Simulation summary

Crystal	Symmetry	Case	Theory	Bulk modulus [GPa]	experiment
Li₃TiN₂	#206	-	r²SCAN	114	-
PBrO₄	#82	-	r²SCAN	59	-
Fe₄Rh₃Pd	#229	-	r²SCAN	201	-
KFeO2	Pbca	-	r2SCAN+U	58	-
LiLa3HfTiO9	P3c1	-	r²SCAN	109	-
SrHfS₄	#4	-	r2SCAN+rVV10	65	-
LiBeAlO3	R3m	-	r²SCAN	172	-
Ga₆AlAs₇	#160	-	r²SCAN	73	-
Sc₃Ti₃Mn₆Ge₄Si₂	#189	-	r²SCAN	94	-
NiFeHTeO6	P21	-	r2SCAN+U	143	-
K₃InAs₂	#72	-	r2SCAN+rVV10	19	-
Zn₄MnFe₃O₈	#1	-	r2SCAN+U	132	-
Ni4AlSi3	R3	-	r²SCAN	199	-
cubic AlF₃	-	-	r²SCAN	136	AlF3 (R-3c): bulk modulus 53.06 GPa (powder, 295 K, diamond-anvil X-ray diffraction)
W4MnB4	Immm	-	r²SCAN	294	-
Ti2Cr2AlC3	P63/mmc	-	r²SCAN	183	-
BCN	#10	-	r²SCAN	400	-
Co₂TiGe	#225	-	r²SCAN	199	-
Cr₂Ge	#164	-	r²SCAN	93	-
B₆S	#166	-	r2SCAN+rVV10	196	-
FeCuGa	#63	-	r²SCAN	141	-
Mo₃C₂	#31	no spin	r²SCAN	311	-
Rh₄SbTe₃	#6	-	r²SCAN	114	-
Tl₂Cd₃Te₄	#6	no spin	r2SCAN+rVV10	34	-